Computed values

At the r²SCAN level, Ba3Mg3In2Ga (space group P-62m) (+1% biaxial strain in the (11-20) plane) shows a mean density of states in a window of roughly ±0.2 eV centred on EF of 0.861 states/eV per atom, a strain energy of 0.752 meV atom⁻¹ and a half-trace of the in-plane stress tensor (compression negative) of 0.423 GPa. According to BEEF-vdW, Rh4Co5Ni (space group P-6m2) (+2% uniaxial strain along [11-20]) has a mean density of states in a window of roughly ±0.2 eV centred on EF of 1.275 states/eV per atom, a near-EF spin polarization of -13.78 % and a largest local spin magnetic moment μ_spin of 1.787 μB. According to HSE06, CuIn5 (space group P4/mmm) (ε_biax = -4.5% in the (100) plane) has a volume per atom of 22.9 Å3/atom. At the PBEsol level, GeMn2Se4 (space group I-42m) shows a magnetic moment per atom of 0.00 μ_B/atom. According to SevenNet-0 (machine-learned potential), AlCu2Se4Tl (space group I-42m) has an elastic tensor component C44 of 21.17 GPa, a Hill-averaged Poisson ratio of 0.372, an isotropic aggregate VP of 3.549 km s⁻¹, a polycrystalline shear wave velocity of 1.601 km s⁻¹ and an elastic Debye temperature θD of 184.9 K. At the PBEsol level, YAu4Ag2 (space group I4/mmm) shows a mean density of states in a window of roughly ±0.2 eV centred on EF of 0.532 states/eV per atom. According to r²SCAN, Al4CdP4Te (space group R3m) has a formation energy from the elements of -0.61 eV per atom. At the HSE06 level, K2TlBr3 (space group Immm) shows a calculated direct gap Eg,dir of 4.497 eV. At the r²SCAN level, U2OsC2 (space group I4/mmm) (remark: doubtful) shows a volume per atom of 15.0 Å3/atom. According to r²SCAN, TiNbS4 (space group C2/m) has a formation energy from the elements of -1.17 eV per atom. According to r²SCAN, CSi4 (space group I41/amd) has an elastic tensor component C33 of 230.5 GPa, an elastic tensor component C44 of 104.0 GPa, a Hill-averaged Poisson ratio of 0.223, an estimated Vickers hardness (empirical correlation) of 12.50 GPa, an isotropic aggregate VP of 9.417 km s⁻¹ and a polycrystalline shear wave velocity of 5.621 km s⁻¹. At the EAM (force field) level, Co2MoNi (space group I-4m2) shows a lowest optical phonon frequency at Γ (imaginary shown as negative) of 137.2 1/cm. According to M06, AgCdNaSSe (space group P3m1) (uniaxial strain ε = +1.5% along [1-100]) has a calculated energy gap of 1.47 eV. At the PBEsol level, beta-tungsten oxide (O29W10) (shear strain of +2.4% between the [001] and [010] directions) (remark: doubtful: the cells may differ in a second way, such as a distortion that only some of them made, so their differences needn't come from the stated change) shows a strain energy of 1.332 meV atom⁻¹. At the PBEsol level, AlBaBr6 (space group Fm-3m) (under an applied pressure of 6 GPa) shows a volume per atom of 36.6 Å3/atom. According to PBEsol, LaO12Ti7 (space group Im-3) (lattice fixed to that of LaMn7O12) has an avg. NN distance rNN of 1.994 Å and a mean first-shell distance ⟨R⟩ for the Ti site of 1.967 Å. According to PBEsol, HfSn2SiO8 (space group Immm) has a volume per atom of 11.2 Å3/atom. According to r²SCAN, Ir4Zn5 (space group I4/mmm) has a volume per atom of 14.0 Å3/atom. At the r2SCAN+D3(BJ) level, Cl (space group Cmce) (uniaxial strain ε = +2.25% along [100]) shows a volume per atom of 26.4 Å3/atom. Experiment gives unstrained Cl (Cmce) a volume of 29.05 Å³/atom (diffraction). According to r2SCAN+SOC, InV3 (space group P4/mmm) (lattice fixed to that of Nb3In) has a mean density of states in a window of roughly ±0.2 eV centred on EF of 1.270 states/eV per atom and a mean carrier speed at the Fermi energy of 1.789 10⁵ m/s. According to r²SCAN, C4Ti2VZr (space group C2/m) (ε_biax = -3.6% in the (001) plane) has a maximum first-shell bond length around carbon of 2.322 Å and a relative change in the (001) interplanar spacing of 2.210 %. According to revTPSS, Co2RhTa (space group P4/mmm) (ε_biax = -2% in the (100) plane) has a calculated energy gap of 0.00 eV. According to r²SCAN, Ca2Ga6SiGe (space group Amm2) has a mean density of states in a window of roughly ±0.2 eV centred on EF of 0.217 states/eV per atom. According to SevenNet-l3i5 (machine-learned potential), Cd4HgSe3Te2 (space group Cm) has a lowest optical phonon frequency at Γ (imaginary shown as negative) of 18.83 1/cm.